{"compound": "Cd2MgZn3Se6", "space_group": "No. 1", "method": "GGA-PBEsol", "volume [Å³/atom]": 24.8}
{"compound": "RhCu3Al4", "space_group": "No. 123", "method": "SOGGA", "volume [Å³/atom]": 12.9}
{"compound": "Tl2CdZnF6", "space_group": "P4/mmm", "method": "DFT-LDA", "volume [Å³/atom]": 14.6}
{"compound": "NbWTiC3", "space_group": "No. 8", "method": "PET-OMAD-S (machine-learned potential)", "volume [Å³/atom]": 10.7}
{"compound": "K3MgCdBiO6", "space_group": "No. 5", "method": "GGA-PBEsol", "volume [Å³/atom]": 14.4}
{"compound": "magnesite (MgCO3)", "space_group": "R-3c", "system": "-1.5% uniaxial strain along [1-100]", "method": "r²SCAN", "volume [Å³/atom]": 9.2, "lab value": "unstrained MgCO3 (R-3c): volume 9.31 Å³/atom (diffraction)"}
{"compound": "hafnium monosulfide", "space_group": "No. 194", "method": "HSEsol", "volume [Å³/atom]": 16.4}
{"compound": "Ni2BiPTe2", "space_group": "No. 6", "method": "DFT-LDA", "volume [Å³/atom]": 20.4}
{"compound": "ZnCdGa4O8", "space_group": "C2/m", "method": "HISS", "volume [Å³/atom]": 10.6}
{"compound": "vacancy-ordered double perovskite Rb2TiCl6", "space_group": "Fm-3m", "method": "PET-OMAD-S (machine-learned potential)", "volume [Å³/atom]": 27.0, "lab value": "volume 27.13 Å³/atom (diffraction)"}
{"compound": "ordered Mg0.25Cd0.75Se0.5Te0.5", "space_group": "No. 156", "system": "under 8 GPa pressure", "method": "GGA-PBEsol", "volume [Å³/atom]": 27.0}
{"compound": "Lu2AsTe", "space_group": "R-3m", "method": "PET-MAD-S 1.6 (machine-learned potential)", "volume [Å³/atom]": 24.8}
{"compound": "LaY2LuO6", "space_group": "No. 156", "method": "vdW-DF2", "volume [Å³/atom]": 15.0}
{"compound": "Au5Ag", "space_group": "No. 189", "method": "SCAN+rVV10", "volume [Å³/atom]": 16.9}
{"compound": "GaAlBSb3", "space_group": "No. 44", "method": "GGA-PBEsol", "volume [Å³/atom]": 25.0}
{"compound": "SrRu2GeAs", "space_group": "No. 107", "system": "+2% biaxial strain parallel to (001)", "method": "r²SCAN", "volume [Å³/atom]": 19.6}
{"compound": "CuSn2GaO4", "space_group": "C2/m", "system": "+1% uniaxial strain along [001]", "method": "optB88-vdW", "volume [Å³/atom]": 15.1}
{"compound": "Y2NiIn", "space_group": "No. 123", "method": "GGA-PBEsol", "volume [Å³/atom]": 22.1}
{"compound": "ordered Ba0.5Sr0.5CuP", "space_group": "No. 164", "method": "r²SCAN+D4+SOC", "volume [Å³/atom]": 21.7}
{"compound": "Ir2In2B", "space_group": "Immm", "method": "PET-MAD-S 1.6 (machine-learned potential)", "volume [Å³/atom]": 15.8}
{"compound": "Zr2MoRu", "space_group": "No. 225", "method": "r²SCAN+rVV10+SOC", "volume [Å³/atom]": 17.7}
{"compound": "ordered LiNaS0.5Te0.5", "space_group": "No. 99", "method": "PET-OMat-S (machine-learned potential)", "volume [Å³/atom]": 23.3}
{"compound": "CoMnCr4Se8", "space_group": "F-43m", "method": "GGA-PBEsol", "remark": "not the ground state", "volume [Å³/atom]": 19.6}
{"compound": "Mg2AuCu", "space_group": "Fm-3m", "method": "MACE-MPA-0 (machine-learned potential)", "volume [Å³/atom]": 16.8}